First-principles data

crystal; space group; theory; static ε_r; observed
α-aluminum oxide; R-3c; HSE06+D3; 9.5; static permittivity = 9.7 (96% alumina ceramic)
wakefieldite (yttrium orthovanadate); -; GGA-PBE; 12.5; static permittivity = 11.03 (polycrystal, microwave TE01δ resonator)